Calculated properties

[DFT (LDA)] Bi₃Sb (Pm): lowest optical phonon frequency at Γ (imaginary shown as negative) = 26.08 cm-1
[PW91] WTiNa₂O₆ (R3), at 6 GPa: computed bandgap energy = 3.7 eV
[DFT-PBEsol] Sn₂Cu₃Co₃ (Pmm2), -1.5% uniaxial deformation along [010]: total magnetic moment per atom = 0.2 μB/atom
[DFT-PBE] rutile VO2 (P42/mnm), spins ferromagnetic: DOS within ~0.4 eV of EF = 0.544 states/eV per atom, DOS spin polarization near EF = 85.22 %, largest atomic spin magnetic moment = 0.839 Bohr magnetons
[DFT (LDA)] SbGaSe₂Te (P3m1): mean atomic volume = 25 Å³/atom
[SevenNet-0 (machine-learned potential)] Zr2TiN3 (I4/mmm): formation energy = -1.7 eV/atom
[DFT-PBE] Al₆Cu₂PtMn₃ (P2/m), at 4.5 GPa: DOS within ~0.4 eV of EF = 0.445 states/eV per atom, DOS spin polarization near EF = -20.97 %, largest atomic spin magnetic moment = 2.102 Bohr magnetons
[PET-OMat-S (machine-learned potential)] NbTaO₅ (Pm), +1% equibiaxial strain in (001): mean atomic volume = 14 Å³/atom
[SCAN] AgCu₂Zr (Fm3̄m): mean atomic volume = 15 Å³/atom
[DFT-r2SCAN] HfZrO₄ (P4/mmm): hole effective mass (harmonic mean over directions) = 0.706 m0
[PBE+U] NiFeCs₆O₅ (Cm): a-axis lattice constant = 7.542 Å, b = 12.48 Å, cell length c = 7.436 Å, β angle of the conventional unit cell = 96.80 degrees
[DFT-PBE] Au₃Li (I4/mmm), +2.25% equibiaxial strain in (001): DOS within ~0.2 eV of EF = 0.274 states/eV per atom, avg. Fermi velocity vF = 10.00 10⁵ m/s, energy difference ΔE with respect to the unstrained lattice = 5.293 meV atom⁻¹, mean in-plane stress (negative in compression) = 1.942 GPa
[PBE0] Ga₃InSe₂S₂ (P3m1), -1.5% equibiaxial strain in (0001): computed Eg (direct) = 2.859 eV
[rev-vdW-DF2] rorisite (CaFCl): computed bandgap energy = 5.6 eV
[DFT-PBE] Ta₂ScLaO₈ (P2) (remark: doubtful): hole effective mass (harmonic mean over directions) = 5.372 m0
[DFT-PBEsol] SrC₂N₂Se₂ (C2/c), uniaxial ε_[001] = -3.6%, ε⊥ = 0 (remark: doubtful): hole effective mass (harmonic mean over directions) = 1.999 m0
[GFN1-xTB (tight binding)] GaAl2P3 (P3m1): K0 = 66 GPa
[DFT-PBE] LiKH₂O₂ (Pm), -3% (100) biaxial strain, out-of-plane dimension fixed: energy difference ΔE with respect to the unstrained lattice = 5.120 meV atom⁻¹, mean in-plane stress (negative in compression) = -1.759 GPa
[DFT-r2SCAN] B1 BaSe: mean atomic volume = 37 Å³/atom; vs experiment: volume 35.94 Å³/atom (diffraction)
[PBE+D3(BJ)] ReSSe (R3m), same cell size and shape as WSSe: K0 = 40 GPa
[DFT-PBEsol] Zr2CuZnSi4 (P-4m2): formation energy = -0.6 eV/atom
[WC+SOC] TiSnSSe3, sheet, +2% uniaxial strain along a shortest lattice vector: DOS within ~0.2 eV of EF = 0.251 states/eV per atom
[optB88-vdW] GaTa (P4/mmm): DOS within ~0.2 eV of EF = 0.430 states/eV per atom, avg. Fermi velocity vF = 6.157 10⁵ m/s
[MS2] TiNbPb₂O₆ (P4/mmm), +3.6% equibiaxial strain in (110): mean atomic volume = 13 Å³/atom
[vdW-DF-C09] Nb₂S₃Se (P3̄m1), P3̄m1-ordered, unlike-pair fraction 5% (remark: doubtful: it includes the strain energy of another functional's geometry): formation energy = -1.2 eV/atom
[DFT-PBEsol] Ti₂SrBaO₆ (Pmm2), at 6 GPa: a-axis lattice constant = 3.894 Å, b = 7.784 Å, cell length c = 3.896 Å, crystal density = 5.859 g/cm3, average nearest-neighbour interatomic distance = 2.087 Å, min. Ba–1NN distance = 2.742 Å
[PET-MAD-S 1.6 (machine-learned potential)] PbGe₂S₃ (P3̄m1): GH = 36.31 GPa, VRH-averaged elastic modulus E = 90.86 GPa, elastic tensor component C11 = 104.9 GPa, elastic tensor component C12 = 29.77 GPa, elastic tensor component C13 = 45.88 GPa, elastic tensor component C33 = 95.29 GPa
[PET-OMat-S+D3(BJ) (machine-learned potential)] Mg₃As₂ (Pn3̄m): lowest optical phonon frequency at Γ (imaginary shown as negative) = -61.46 cm-1
[DFT-r2SCAN] MnCuO₂ (P1̄), at 4.5 GPa: total magnetic moment per atom = 0.0 μB/atom
[SevenNet-0 (machine-learned potential)] Zn₅Mg₂O₇ (Cm), +2.4% equibiaxial strain in (001): energy difference ΔE with respect to the unstrained lattice = 9.441 meV atom⁻¹, mean in-plane stress (negative in compression) = 5.051 GPa
[PET-OMat-S (machine-learned potential)] MoWN₂ (P3̄m1), +2.25% [0001]/[11̄00] shear strain: energy difference ΔE with respect to the unstrained lattice = 4.650 meV atom⁻¹, shear stress σs = 6.389 GPa
[DFT-PBEsol] AgCaO₂ (Cmme), -1.2% uniaxial deformation along [001]: DOS within ~0.2 eV of EF = 0.189 states/eV per atom, energy difference ΔE with respect to the unstrained lattice = 0.793 meV atom⁻¹, uniaxial stress (+ tensile, − compressive) = -1.379 GPa